Simulation summary

Hf2AlN MAX phase (P63/mmc) / r2SCAN / compression modulus 166 GPa
SrSn2O5 (Cmcm), (021) surface / r2SCAN / E$_{surf}$ 1.06 J/m^2
LiAgMgGeTe$_4$ (I$\bar{4}$, tetragonal) / HSE06 / theoretical E$_g$ (direct) 1.73 eV
NiAu$_3$O$_6$ (C2/c, monoclinic) / r2SCAN+U / cell volume per atom 16.7 A^3/atom
BaHg$_5$(10$\bar{1}$1) slab (P6/mmm, hexagonal) / r2SCAN / work function φ 3.48 eV
Bi$_2$SnS$_4$ (Pnma, orthorhombic) / Meep, on r2SCAN with the gap of HSE06 / WGP extinction ratio at 365 nm 50.3 dB / wire-grid transmittance T at λ = 365 nm 57 %
CoPTe (P2$_1$3, cubic) / r2SCAN / enthalpy of formation -0.24 eV per atom
Co$_4$PtGa$_5$ (R$\bar{3}$m, rhombohedral) / r2SCAN / cell volume per atom 12.4 A^3/atom
L12 LuGa$_3$ / linear response in r2SCAN / electron-phonon coupling constant λ (r2SCAN) 0.61; vs measured: electron–phonon coupling constant 0.55 (cubic AuCu3-type, single crystal, by McMillan's formula, specific heat with McMillan inversion)
TiNb4O5 (R-3m) / PBEsol / theoretical energy gap 0.00 eV
ScNi$_2$B$_2$C (Cmcm, orthorhombic) / r2SCAN / cell volume per atom 10.2 A^3/atom
AcP (Fm$\bar{3}$m, cubic), temperature: 600, bands: hse06, carriers: electrons, doping: 19 / perturbation theory (r2SCAN) / high-frequency dielectric constant used as input to AMSET 13.6
SrCaYCu$_2$Si$_2$S (R3m, rhombohedral) / r2SCAN / enthalpy of formation -1.04 eV per atom
Sm4Al2O9 (P21/c) / HSE06 (remark: 4f levels left out) / theoretical E$_g$ (direct) 5.71 eV
U$_8$VMo$_2$Tc (Pmmm, orthorhombic) / r2SCAN+rVV10 / crystal density 17.82 g cm⁻³ / energy relative to competing phases 45 meV atom⁻¹ / cohesive energy 6.00 eV per atom / Fermi-level density of states 1.24 per eV per atom
CdZnO$_2$(100) slab (Pna2$_1$, orthorhombic) / r2SCAN / E$_{surf}$ 0.96 J/m^2
ZrSn$_2$O$_6$ (Pmn2$_1$, orthorhombic) / r2SCAN / magnetic moment 0.00 μB/atom
CaAl$_2$CO$_2$ (P$\bar{3}$m1, trigonal), temperature: 300 / r2SCAN / lattice contribution to the c-axis thermal conductivity at 300 K from Boltzmann transport theory at the r2SCAN level 25.56 W/m-K
zinc-blende BP (F-43m), temperature: 300, grain: 20 / r2SCAN / LTC in the direction of easiest heat flow at 300 K from the phonon Boltzmann equation at the r2SCAN level 470.16 W/m-K / mean κ$_{lat}$ at 300 K with no phonon–isotope scattering (r2SCAN phonon BTE) 523.61 W/m-K / r2SCAN BTE 4ph share of heat-carrying phonon scattering at T = 300 K 2.0 % / thermal-conductivity-weighted median phonon mean free path at 300 K from r2SCAN BTE calculations 631.0 nm / BTE-calculated LTC along the a axis at 300 K using r2SCAN 470.16 W/m-K / κ$_{lat}$,b (300 K, BTE, r2SCAN) 470.16 W/m-K; vs measured: thermal conductivity 4.6 W/(cm K) (zincblende)
CsPbF3 (R3c), (12-32) surface / r2SCAN+rVV10 / E$_{surf}$ 0.27 J/m^2
Ta$_2$Mo$_2$C$_3$(201) slab (C2/m, monoclinic) / r2SCAN / E$_{surf}$ 2.12 J/m^2
MgPtF$_6$ (R$\bar{3}$, rhombohedral) / r2SCAN / compression modulus 37 GPa
Ti$_6$GaSbH$_2$ (P4/mmm, tetragonal) / r2SCAN / cell volume per atom 13.7 A^3/atom
HgZnGeTe4 (I-4), temperature: 600, bands: hse06, carriers: electrons, doping: 19 / perturbation theory (r2SCAN) / high-frequency dielectric constant used as input to AMSET 11.7
luzonite-type InGa$_3$N$_4$ / r2SCAN / enthalpy of formation -0.46 eV per atom
2H-GeSi(10$\bar{1}$0) slab / r2SCAN / E$_{surf}$ 1.15 J/m^2
LaPaO$_4$ (R$\bar{3}$m, rhombohedral) / DD-r2SCANH with spin-orbit coupling / theoretical energy gap 5.38 eV
CuZnSe$_2$ (R3m, rhombohedral) / r2SCAN, from the optical spectrum / plasma frequency of the conduction electrons 2.58 eV
Na$_2$W$_2$O$_7$ (Ima2, orthorhombic) / r2SCAN / enthalpy of formation -2.29 eV per atom; vs measured: Na2W2O7 (Cmce): formation enthalpy -574.8 kcal/mol, or -2.266 eV/atom (298 K)
CuCd$_2$AlTe$_4$ (I$\bar{4}$2m, tetragonal) / HSE06 with spin-orbit coupling / theoretical energy gap 1.58 eV
CaMn$_4$O$_5$ (I4/m, tetragonal) / r2SCAN+U, at 300 K with vibrations / atomic volume at 300 K with phonon contributions (r2SCAN+U) 11.67 A^3/atom
BaAs2O6 (P-31m) / HSE06 / theoretical E$_g$ (direct) 5.88 eV / crystal density 5.26 g cm⁻³ / energy relative to competing phases -46 meV atom⁻¹